Calculated properties

Al3As2B4P5 in Imm2, (010)-plane biaxial strain: +0.75% by rMS-RPBEl => calculated minimum direct band gap 0.205 eV
CdSnTe4Zn2 in I-4, (001)-plane biaxial strain: +0.75% by CAM-B3LYP => calculated minimum direct band gap 4.205 eV
Al5As2B2P5 in Imm2 by HSE06 => calculated minimum direct band gap 1.301 eV
MgZnNa4Si2Se8 in Amm2, at 3 GPa by PBEsol => calculated minimum direct band gap 1.245 eV
Ag6NbPS8 in P-4m2 by HSE06 => calculated minimum direct band gap 2.693 eV
LuO8ScTa2 in P2, (100)-plane biaxial strain: +1.5% by r²SCANh => calculated minimum direct band gap 5.470 eV
C16H14IN3S2 in P1 by LDA => calculated minimum direct band gap 2.768 eV
Ba3O9Ti2Zr in Amm2, (001)-plane biaxial strain: -1% by Hartree-Fock => calculated minimum direct band gap 12.43 eV
Bi2GeTe4 in R-3m, (10-10)-plane biaxial strain: -1% by HSE06 => calculated minimum direct band gap 0.949 eV, directional harmonic mean hole mass ⟨1/m_h*⟩⁻¹ 0.138 m_e; vs expt.: unstrained Bi2GeTe4 (R-3m): band gap 0.2 eV
CsSnI2Br in Pmmm by HSE06@PBE => calculated minimum direct band gap 2.188 eV; vs expt.: CsSnI2Br (alloy, Pm-3m): band gap 1.41 eV (film, 295 K, diffuse reflectance)
MgZn5Se2Te4 in P3m1, +2.25% uniaxial strain along [1-100] by LDA => calculated minimum direct band gap 0.485 eV
C2HgN2Te2 in C2/m by HSE06+D3 => calculated minimum direct band gap 2.412 eV, directional harmonic mean hole mass ⟨1/m_h*⟩⁻¹ 0.839 m_e
CdI6Mg2 in C2/m by r²SCAN+rVV10 => calculated minimum direct band gap 3.128 eV
YGa5AlN7 in R3m, on the lattice of YSc5AlN7 by OFR2 => calculated minimum direct band gap 0.633 eV
GeO8SiTi2 in I-4m2 by HSE06 => calculated minimum direct band gap 4.454 eV, median ħω of optical transitions 8.237 eV
Hg3Mg3Se5Te in P3m1, with the lattice vectors of Cd3Hg3Se5Te by r²SCAN0 => calculated minimum direct band gap 0.932 eV
Al5AsGaP5 in P3m1, (0001)-plane biaxial strain: -1.2% by HSE06 => calculated minimum direct band gap 2.882 eV, directional harmonic mean hole mass ⟨1/m_h*⟩⁻¹ 0.380 m_e, elastic strain energy 3.901 meV per atom, average in-plane normal stress (+ tensile, − compressive) -2.485 GPa
CClN in Pmmn, under an applied pressure of 1.5 GPa by HSE06+D3 => calculated minimum direct band gap 7.442 eV
CuInO6Si2 in R3, (0001)-plane biaxial strain: -0.5% by evGW0@r²SCAN => calculated minimum direct band gap 2.753 eV
CoOP in P213 by CAM-B3LYP => calculated minimum direct band gap 6.369 eV
O6Pb3W in Fm-3m, under an applied pressure of 1.5 GPa by HSE03 => calculated minimum direct band gap 1.006 eV
LaN2OTa in Fmmm, (001)-plane biaxial strain: +1.5% by mBJ => calculated minimum direct band gap 1.289 eV; vs expt.: unstrained LaN2OTa (alloy, Imma): band gap 2.0 eV (optical measurement)
CsLiZrF6 in P312, +3% biaxial strain in the (0001) plane by DSH => calculated minimum direct band gap 13.14 eV
AlAsGaP in P3m1, (0001)-plane biaxial strain: +3% by LDA (VWN) => calculated minimum direct band gap 0.598 eV
C6H16I2N2Pd in C2/c by M05 => calculated minimum direct band gap 3.532 eV
AlAs2In2P in Pm, with the lattice vectors of In2GaPAs2 by WC => calculated minimum direct band gap 0.417 eV
KNaPRb in P63mc by LC-ωPBE => calculated minimum direct band gap 5.156 eV
C4H11NO2Te in Pmn21, under an applied pressure of 3 GPa by LDA => calculated minimum direct band gap 2.330 eV
Mg3S2Te in P-3m1, [11-20] axis strained uniaxially by -2% by PBE0 => calculated minimum direct band gap 2.330 eV
YPS in Fd-3m, [110] axis strained uniaxially by +0.5% by r2SCAN => calculated minimum direct band gap 5.636 eV
crystalline borazine (BH2N), under an applied pressure of 1.5 GPa by HSE06+D3(BJ) => calculated minimum direct band gap 6.580 eV, directional harmonic mean hole mass ⟨1/m_h*⟩⁻¹ 5.304 m_e
AlIn3N5Y in Imm2 by HSE06 => calculated minimum direct band gap 1.432 eV, directional harmonic mean hole mass ⟨1/m_h*⟩⁻¹ 0.654 m_e, isotropic shear modulus μ (Hill approximation) 52.95 GPa, Young's modulus (Voigt–Reuss–Hill average) 141.8 GPa, Hill-averaged Poisson ratio 0.339, longitudinal wave velocity of the polycrystalline aggregate 6.048 km s⁻¹